Calculated properties

HSE06+D3 gives hexagonal GaTe (-1.2% strain applied along the [1-100] axis) a theoretical band gap Eg of 1.0 eV. Experiment gives GaTe (P63/mmc) a smallest direct gap of 1.45 eV (film, optical transmission). DFT-LDA gives YScIn2N4 (I4/mmm) (remark: without LO-TO splitting) a top zone-centre optical mode of 500 1/cm. PBEsol+D3(BJ) gives Cd3HgTe4 (R3m) (ε = +2.25% along [1-100], all other strain components zero) a strain energy of 3.705 meV per atom and an axial stress under uniaxial loading (tensile positive) of 1.540 GPa. r²SCAN predicts that MgY2Rh2 (Immm) (remark: without LO-TO splitting) has a top zone-centre optical mode of 314 1/cm. r²SCAN gives Ba4SeS3I4 (C2) a direction-averaged hole mass mh (harmonic mean) of 1.471 m_e, a frequency of the highest optical mode at Γ in the computed cell of 484.6 1/cm and a mixing enthalpy with respect to C2/m BaSI and C2/m BaSeI of 4.516 meV per atom. AM05 gives BaCdGa3 (I-4m2) a volume per atom of 23 A^3/atom. r²SCAN gives Cd2MgZn3Se6 (P1) a crystallographic density Dx of 5.045 g cm⁻³, a mean nearest-neighbour (NN) spacing of 2.495 Å, a length of lattice vector a of 7.182 Å, a length of lattice vector b of 7.183 Å, a cell length c of 7.187 Å and a ⟨dNN⟩ (Se site, 4-fold coordination) of 2.542 Å. r²SCAN gives SnPbMg2SeTe3 (Pm) (remark: doubtful) an effective mass of electrons of 0.26 m_e. r²SCAN predicts that L10 VRh has a length of lattice vector a of 2.718 Å, a cell length c of 3.628 Å, a crystallographic density Dx of 9.533 g cm⁻³, a mean nearest-neighbour (NN) spacing of 2.643 Å and an avg. distance from V to its 12 NNs of 2.668 Å. Measurements on it find a = 2.749, c = 3.595 Å (diffraction). GGA-PBEsol gives BaSrSn2Se4 (P2/m) a bulk modulus B of 48 GPa. HSE predicts that YAgSeTe (R-3m) has a formation energy of -1.3 eV atom⁻¹. HSEsol predicts that Ca2OS (R-3m) has a theoretical band gap Eg of 3.2 eV. r²SCAN gives Nb5Pt (Cmmm) an average DOS within approximately ±0.2 eV of the Fermi level of 0.755 states/eV per atom, a shear modulus (VRH average) of 68.95 GPa, a VRH Young's modulus of 185.4 GPa, a Poisson's ratio (Hill) of 0.345, a longitudinal wave velocity of the polycrystalline aggregate of 5.268 km/s and a polycrystalline transverse sound velocity of 2.564 km/s. HSE predicts that rock-salt ZnO (-0.5% strain applied along the [001] axis) (remark: without LO-TO splitting) has a top zone-centre optical mode of 253 1/cm. In experiments on unstrained ZnO (P63mc), the highest zone-centre phonon is 551.7 cm⁻¹ (single crystal, 10 K, inelastic neutron scattering). r²SCAN+rVV10 predicts that HfTiMnCo (P4mm) has a volume per atom of 14 A^3/atom. AM05 predicts that CsBeCl3 (C2/m) has an effective mass of electrons of 0.41 m_e.